First-principles data

zinc-blende boron phosphide, -2% uniaxial strain along [110] / r2SCAN meta-GGA / volume: 11.5 Å³ per atom; vs expt.: unstrained BP (F-43m): volume = 11.68 Å³/atom (diffraction)
stannite SnCdAg2Se4 / r2SCAN meta-GGA / volume: 28.0 Å³ per atom
cubic gallium nitride, at 12 GPa / GGA-PBEsol / volume: 10.7 Å³ per atom; vs expt.: GaN (P63mc) at ambient pressure: volume = 11.52 Å³/atom (diffraction)
Mg2GeO4 (space group Cmc21), at 5 GPa / HSE06 hybrid DFT / volume: 9.1 Å³ per atom; vs expt.: Mg2GeO4 (Fd-3m) at ambient pressure: volume = 10.01 Å³/atom (diffraction)
LaCoGa5 (space group P4/mmm) / PET-OMat-S (machine-learned potential) / volume: 18.9 Å³ per atom
hexagonal-diamond germanium (space group P6_3/mmc, hexagonal) / rSCAN / volume: 22.9 Å³ per atom; vs expt.: Ge (Fd-3m): volume = 22.64 Å³/atom (298 K, diffraction)
orthorhombic CuNiScLa (space group Amm2, orthorhombic) / r2SCAN meta-GGA / volume: 20.5 Å³ per atom
cubic In2Au (space group Fm-3m, cubic) / MS1 / volume: 23.3 Å³ per atom; vs expt.: volume = 22.91 Å³/atom (diffraction)
rhombohedral ZnGaScO4 (space group R3m, rhombohedral), -0.75% biaxial strain in the (0001) plane / MS-PBEl / volume: 11.5 Å³ per atom
cubic AlMo (space group Fd-3m, cubic) / HSE06 hybrid DFT / volume: 14.7 Å³ per atom
tetragonal zirconium germanate (space group I4_1/amd, tetragonal), +1% biaxial strain in the (001) plane / optPBE-vdW / volume: 12.3 Å³ per atom; vs expt.: unstrained ZrGeO4 (I41/a): volume = 10.41 Å³/atom (diffraction)
CrB-type vanadium monoboride / r2SCAN meta-GGA / volume: 9.0 Å³ per atom; vs expt.: volume = 9.16 Å³/atom (295 K, diffraction)
trigonal Co2TaP2 (space group P-3m1, trigonal) / optB86b-vdW / volume: 13.1 Å³ per atom
orthorhombic Pd2WTi3 (space group Cmmm, orthorhombic), at 4.5 GPa / EAM (force field) (remark: doubtful: it relaxed to a cell whose proportions differ from the given one's by over 8%) / volume: 16.5 Å³ per atom
MgSnO3 (space group Amm2) / MACE-MPA-0 (machine-learned potential) / volume: 17.4 Å³ per atom
orthorhombic ordered Sn0.4Si0.2Ge0.4 (space group Imm2, orthorhombic) / GGA-PBEsol / volume: 26.6 Å³ per atom